DFT results

Crystal & Space group & Case & Method & Remark & Result & measured \\
\hline
BaPdAgIn2 & I4mm & - & DFT-PBEsol & - & average DOS within approximately ±0.2 eV of the Fermi level 0.591 states/eV per atom & - \\
intermetallic Co2Ag3Cu & P2/m & at 4.5 GPa & DFT-PBE & - & average DOS within approximately ±0.2 eV of the Fermi level 0.879 states/eV per atom; spin polarisation near the Fermi level -66.16 %; maximum site-projected spin moment 1.707 Bohr magnetons & - \\
MnVO4 & Cmmm & - & LAK & - & average DOS within approximately ±0.2 eV of the Fermi level 0.249 states/eV per atom; spin polarisation near the Fermi level 99.98 %; maximum site-projected spin moment 3.083 Bohr magnetons & - \\
intermetallic Os2MgZn4Ga & R-3m & - & DFT-PBE & - & average DOS within approximately ±0.2 eV of the Fermi level 0.399 states/eV per atom & - \\
LiGa & Fd-3m & - & DFT (r2SCAN) & - & average DOS within approximately ±0.2 eV of the Fermi level 0.133 states/eV per atom & - \\
ZrVMn & Imma & +1.5% uniaxial strain along [010] & rSCAN & - & average DOS within approximately ±0.2 eV of the Fermi level 0.715 states/eV per atom & - \\
Zr2InC MAX phase & - & - & DFT-PBEsol & - & average DOS within approximately ±0.2 eV of the Fermi level 0.284 states/eV per atom & - \\
intermetallic CoAgAl & P3m1 & - & SCAN & - & average DOS within approximately ±0.2 eV of the Fermi level 0.449 states/eV per atom; average electron speed at the Fermi level 4.755 10⁵ m/s; spin polarisation near the Fermi level -15.27 %; maximum site-projected spin moment 1.610 Bohr magnetons & - \\
WCoSi4 & P4/mmm & - & LAK & - & average DOS within approximately ±0.2 eV of the Fermi level 0.244 states/eV per atom & - \\
intermetallic Th2Sn3Bi3 & R-3m & +1.5% uniaxial strain along [0001] & DFT (r2SCAN) & doubtful & average DOS within approximately ±0.2 eV of the Fermi level 0.638 states/eV per atom & - \\
Pb2Ge (lead germanide) & Fm-3m & - & DFT-PBEsol & - & average DOS within approximately ±0.2 eV of the Fermi level 0.291 states/eV per atom; average electron speed at the Fermi level 7.912 10⁵ m/s; Voigt–Reuss–Hill shear modulus 6.46 GPa; Young's modulus (Voigt–Reuss–Hill average) 18.52 GPa; elastic stiffness coefficient c11 60.35 GPa; elastic stiffness coefficient c12 39.87 GPa & - \\
Ta3Ga & Cmmm & - & DFT (r2SCAN) & - & average DOS within approximately ±0.2 eV of the Fermi level 0.779 states/eV per atom; average electron speed at the Fermi level 4.483 10⁵ m/s & - \\
Hg2Cd2SeTe3 & Pmmm & on the lattice of Pb2Cd2SeTe3 & DFT (r2SCAN) & doubtful & average DOS within approximately ±0.2 eV of the Fermi level 0.431 states/eV per atom & - \\
NbW2Ga6 & C222 & - & DFT-PBE & - & average DOS within approximately ±0.2 eV of the Fermi level 0.614 states/eV per atom & - \\
nisbite (NiSb2) & - & -0.5% biaxial strain in the (010) plane & DFT-PBE & - & average DOS within approximately ±0.2 eV of the Fermi level 0.431 states/eV per atom; strain energy 0.613 meV per atom; mean biaxial stress (tension positive) -0.896 GPa & - \\
Hf3V2CN4 & R3m & - & TPSS & doubtful & average DOS within approximately ±0.2 eV of the Fermi level 0.555 states/eV per atom; spin polarisation near the Fermi level 11.89 %; maximum site-projected spin moment 1.219 Bohr magnetons & - \\
antiperovskite Cr3PtN & - & +3.6% biaxial strain in the (111) plane & DFT-PBEsol & - & average DOS within approximately ±0.2 eV of the Fermi level 1.358 states/eV per atom; spin polarisation near the Fermi level 4.86 %; maximum site-projected spin moment 0.483 Bohr magnetons & - \\
Fe4As (iron arsenide) & P-43m & - & AM05 & - & average DOS within approximately ±0.2 eV of the Fermi level 1.099 states/eV per atom; spin polarisation near the Fermi level -38.70 %; maximum site-projected spin moment 2.261 Bohr magnetons & - \\
V4CN3 & Pm-3m & -2.4% uniaxial strain along [001] & DFT-PBEsol & - & average DOS within approximately ±0.2 eV of the Fermi level 0.705 states/eV per atom; axial stress under uniaxial loading (tensile positive) -19.03 GPa & - \\
MnS (manganese sulfide) & P63/mmc & at 5 GPa & DFT (LDA) & - & average DOS within approximately ±0.2 eV of the Fermi level 0.343 states/eV per atom; maximum site-projected spin moment 2.908 Bohr magnetons & MnS (Fm-3m) at ambient pressure: ordered moment = 4.54 μB (for Mn, at 4.2 K, by neutron diffraction) \\
W2MoN3 (tungsten molybdenum nitride) & Amm2 & +1.5% biaxial strain in the (010) plane & DFT-PBE & - & average DOS within approximately ±0.2 eV of the Fermi level 0.563 states/eV per atom; mean biaxial stress (tension positive) 10.67 GPa & - \\
Pt2Au2CdGe (platinum gold cadmium germanide) & P-6m2 & at 3 GPa & DFT-PBE & - & average DOS within approximately ±0.2 eV of the Fermi level 0.392 states/eV per atom & - \\
LaCd2 & P6/mmm & - & DFT-PBEsol & - & average DOS within approximately ±0.2 eV of the Fermi level 0.670 states/eV per atom; average electron speed at the Fermi level 5.080 10⁵ m/s & - \\
intermetallic RuNiAl2 & P4/mmm & -3% biaxial strain in the (001) plane, other dimensions held & DFT (r2SCAN) & - & average DOS within approximately ±0.2 eV of the Fermi level 0.317 states/eV per atom; average electron speed at the Fermi level 5.814 10⁵ m/s & - \\
NbSiC2 & R3m & - & DFT-PBE & - & average DOS within approximately ±0.2 eV of the Fermi level 0.463 states/eV per atom; average electron speed at the Fermi level 3.369 10⁵ m/s & - \\
PbSnNb2O6 (lead tin niobium oxide) & P4/mmm & +2.4% biaxial strain in the (100) plane & DFT-PBEsol & - & average DOS within approximately ±0.2 eV of the Fermi level 0.431 states/eV per atom; mean biaxial stress (tension positive) 8.354 GPa & - \\
intermetallic Ru3Ir & P-3m1 & +2% biaxial strain in the (11-20) plane & vdW-DF-cx & - & average DOS within approximately ±0.2 eV of the Fermi level 0.895 states/eV per atom & - \\
RuPd2Ir3Si3 & Amm2 & - & DFT (r2SCAN) & - & average DOS within approximately ±0.2 eV of the Fermi level 0.668 states/eV per atom & - \\
La2FeVO6 (lanthanum iron vanadium oxide) & P4/mmm & - & DFT-PBE & - & average DOS within approximately ±0.2 eV of the Fermi level 0.451 states/eV per atom; spin polarisation near the Fermi level 8.76 %; maximum site-projected spin moment 2.380 Bohr magnetons & - \\
CuSnO2 (copper tin oxide) & P4/nmm & - & rev-vdW-DF2 & - & average DOS within approximately ±0.2 eV of the Fermi level 0.384 states/eV per atom & - \\
ordered Hf0.5Ti0.5C & R-3m & -2.25% biaxial strain in the (0001) plane & DFT (r2SCAN) & - & average DOS within approximately ±0.2 eV of the Fermi level 0.127 states/eV per atom; mean biaxial stress (tension positive) -13.75 GPa & - \\
Li2Fe2PAs & P4mm & +1% biaxial strain in the (110) plane & DFT (r2SCAN) & - & average DOS within approximately ±0.2 eV of the Fermi level 0.523 states/eV per atom & - \\